Computed values

crystal & symmetry & system & method & remark & calculated bandgap energy [eV] & experimental value \\
\hline
Cu$_2$CdSnO$_4$ (copper cadmium tin oxide) & P4mm, no. 99 & - & LDA+U & - & 0.00 & - \\
cubic Cs$_3$Sb & - & uniaxial strain ∥ [110]: +2.4%, transverse dimensions constant & HSE06@PBE & - & 1.43 & unstrained Cs3Sb (DO3, Fm-3m): band gap 1.6 eV \\
GaAl$_3$O$_6$ (gallium aluminum oxide) & R3, no. 146 & - & PBE0@PBE & - & 7.40 & GaAl3O6 (alloy, R-3c): band gap 7.88 eV (film, XPS energy-loss onset) \\
KRbSn$_2$I$_6$ (potassium rubidium tin iodide) & P4/mmm, no. 123 & - & PBE+D3(BJ) & doubtful: the gap is so narrow that the bands may be crossed or inverted & 0.07 & - \\
MgBi$_2$TiO$_6$ (magnesium bismuth titanium oxide) & R$\bar{3}$, no. 148 & - & GLLB-SC & - & 4.41 & - \\
MnRhNiSn intermetallic & F$\bar{4}$3m, no. 216 & at p = 10 GPa & PBEsol & - & 0.00 & - \\
Al2PSb & R3m & at 4 GPa & HSE06 & - & 0.96 & - \\
ScZnInO$_4$ (scandium zinc indium oxide) & R3m, no. 160 & (0001) biaxial strain, ε = +2% & r2SCANh & - & 3.11 & - \\